Simulation summary

[DFT (PBE)] HfZr3Si3Ge [Pm, No. 6]: calculated energy gap = 0.00 eV
[PBE+D3(BJ)] As2Se3 [P21/c, No. 14], free-standing 2D crystal, 1 monolayer: calculated energy gap = 1.43 eV [experimental value: bulk As2Se3 (monoclinic, P21/c): optical gap 2.0 eV (single crystal, 10 K, direct-transition fit to absorption edge)]
[r2SCAN meta-GGA] Ta4Nb2CN2 [P1, No. 1]: calculated energy gap = 0.00 eV
[DFT (PBE)] Ba2PtH6 [Cmce], (110) surface, 10.9 Å film: calculated energy gap = 2.05 eV
[HSE06+D3(BJ)] Zn4Se2STe [Pmm2, No. 25]: calculated energy gap = 2.01 eV
[RPBE] rock-salt LiCl: calculated energy gap = 6.43 eV [experimental value: band gap 9.4 eV]
[HSE06@PBE] SnSe2 [Fd-3m, No. 227], (0 0 1) face, 8.3 Å thick film: calculated energy gap = 1.02 eV [experimental value: bulk SnSe2 (P-3m1): band gap 1.31 eV (indirect absorption edge at 5-300 K)]
[DFT (PBEsol)] Si2P2S [Cmc21], (010) surface, 6.3 Å film: calculated energy gap = 0.78 eV
[PBE0@PBE] beta-cristobalite SiO2 [I-42d, No. 122], (1 1 0) face, 8.9 Å thick film: calculated energy gap = 6.27 eV [experimental value: bulk SiO2 (amorphous, fused silica): band gap 9.0 eV (298 K)]
[WC] NaAgO [F-43m, No. 216], (1 1 0) face, 9.9 Å thick film: calculated energy gap = 0.00 eV
[HSE06 hybrid DFT] In6Te4SeS [Cm]: calculated energy gap = 0.93 eV
[HSE06@PBE] Al6P5As [R3, No. 146]: calculated energy gap = 2.61 eV
[HSE03] HgZnSeTe [P3m1], (11-20) surface, 6.5 Å film: calculated energy gap = 1.95 eV
[r2SCAN meta-GGA] GaAl2PAs2 [P3m1, No. 156], (11-20) face, 4.0 Å thick film: calculated energy gap = 2.21 eV
[PBE0] InS [R3m, No. 160]: calculated energy gap = 2.13 eV [experimental value: InS (Pnnm): band gap 1.9 eV (single crystal, 300 K, optical measurements)]
[DFT-LDA] PbAs2O6 [P-31m, No. 162]: calculated energy gap = 2.08 eV
[DFT (PBE)] Si2GeSn [P3m1, No. 156], (11-20) face, H-capped slab of thickness 6.1 Å: calculated energy gap = 1.90 eV
[LDA+SOC] MoSeTe [P63mc, No. 186]: calculated energy gap = 0.62 eV
[GW (G0W0 from PBE)] zinc-blende AlP [F-43m, No. 216]: calculated energy gap = 2.24 eV [experimental value: band gap 2.45 eV (300 K, indirect)]
[PW91] Mg2Zn2S3Se [Amm2, No. 38]: calculated energy gap = 2.07 eV
[PBE0@PBE] K4ZnAsP [R3m, No. 160]: calculated energy gap = 2.13 eV
[vdW-DF-cx] W [Im-3m, No. 229], (1 1 0) face, 11.2 Å thick film: calculated energy gap = 0.00 eV [experimental value: bulk W (Im-3m): band gap 0 eV (a metal, no gap)]
[PBE0] NaSc3HgSb2As2 [Cmm2]: calculated energy gap = 1.46 eV
[r2SCAN meta-GGA] rhombohedral Bi, (11-20) face, 6.9 Å thick film: calculated energy gap = 0.30 eV [experimental value: bulk Bi (R-3m): smallest direct gap 0.01 eV (semimetal, gap at L point, approximate)]